Computed values

r2SCAN+rVV10 run on Pb2In2STe4 (space group P-3m1, trigonal) finished: volume = 31.0 Å³ per atom
GGA-PBEsol run on LuYO3 (space group P2/m, monoclinic) finished: static dielectric constant = 20.7
GGA-PBEsol run on LuSbSe (space group I4/mmm, tetragonal) (remark: without LO-TO splitting) finished: highest zone-center phonon frequency = 170 cm⁻¹
GGA-PBEsol run on TiNbZn6 (space group P4/mmm, tetragonal) finished: formation energy = -0.19 eV per atom
r²SCAN run on wurtzite-derived Zn3MoN4, (001) plane strained biaxially by -1% finished: theoretical smallest direct gap = 2.718 eV
GGA-PBEsol run on Hf3TiCN3 (space group Pm-3m, cubic) (remark: without LO-TO splitting) finished: highest zone-center phonon frequency = 612 cm⁻¹
r²SCAN run on Nb2H (space group C2/m, monoclinic) finished: density of states within about 0.2 eV of the Fermi level = 0.554 states/eV per atom, mean Fermi velocity = 5.157 10⁵ m/s, Drude plasma energy (mean over directions) = 6.386 eV, resistivity times mean free path, ρλ (mean over directions) = 8.182 10⁻¹⁶ Ω m²
SevenNet-l3i5 (machine-learned potential) run on RbAgTe (space group P63/mmc, hexagonal) finished: lowest optical phonon at the zone centre (negative if imaginary) = 30.16 cm⁻¹
HSE03+SOC run on Sc4Se3STe2 (space group C2, monoclinic), under biaxial strain of +2% in the (010) plane, other dimensions fixed finished: theoretical band gap = 1.36 eV
WC run on Ti3W2Al (space group P4/mmm) finished: density of states within about 0.2 eV of the Fermi level = 0.931 states/eV per atom
rSCAN run on HfTaTi2N4 (space group Cmmm), on the lattice of HfZrTi2N4 finished: theoretical band gap = 0.00 eV
HSE12 run on VFeF6 (space group R-3, rhombohedral), (0001) plane strained biaxially by +2% (remark: doubtful: the cell's symmetry or starting geometry may have kept it from a lower structure) finished: volume = 14.2 Å³ per atom
r²SCAN run on cubic SrRuO3 finished: net magnetic moment = 0.41 μB per atom [observed: SrRuO3 (Pnma): net moment 0.324 μB/atom (roughly, extrapolated to 0 K, by SQUID magnetometry, on a single crystal)]
r2SCAN+SOC run on Pb4Se2STe (space group Cm, monoclinic), uniaxial strain ∥ [001]: +1% (remark: doubtful: the gap is so narrow that the bands may be crossed or inverted) finished: theoretical smallest direct gap = 0.212 eV
r²SCAN run on BaLaAuS3 (space group Cmcm, orthorhombic) finished: volume = 26.1 Å³ per atom
GGA-PBEsol run on Cd5Hg3Se4Te4 (space group R3m, rhombohedral) finished: formation energy = -0.34 eV per atom
LDA run on SrCaMgBiSb (space group Cmc21, orthorhombic) (remark: doubtful: it includes the strain energy of another functional's geometry) finished: formation energy = -0.96 eV per atom
GGA-PBEsol run on BaLaFeO4 (space group I4mm) (remark: doubtful) finished: volume = 13.9 Å³ per atom
HISS run on HgZnTe2 (space group P-4m2, tetragonal) finished: volume = 31.4 Å³ per atom
r2SCAN0 run on Pb2SnSTe2 (space group P-3m1, trigonal) finished: theoretical band gap = 1.25 eV
r2SCAN+D4 run on β-InSe (space group P63/mmc, hexagonal), uniaxial strain ∥ [11-20]: +1% finished: energy relative to the unstrained cell = 0.543 meV/atom, uniaxial stress, positive in tension = 0.571 GPa
GGA-PBEsol run on ScPd5Al4 (space group P4/mmm, tetragonal) finished: lowest optical phonon at the zone centre (negative if imaginary) = 59.75 cm⁻¹, resistivity from phonons at 300 K (in the basal plane) = 12.12 μΩ cm, resistivity from phonons at 300 K (along c) = 18.36 μΩ cm, electron-phonon coupling constant λ = 0.535, electrons' mean free path at 300 K = 9.248 nm
HSE run on WRuCoNi (space group Pmmm, orthorhombic) (remark: doubtful) finished: formation energy = 0.02 eV per atom
r²SCAN run on La2O2Te (space group I4/mmm, tetragonal), ε = +2.25% along [110], all other strain components zero finished: theoretical band gap = 2.37 eV